C5H7I3N2 (P-1): calculated and measured properties

Volume: calculated: r2SCAN+rVV10 15.72 Å³/atom | lab: 15.87 Å³/atom (100 K, diffraction)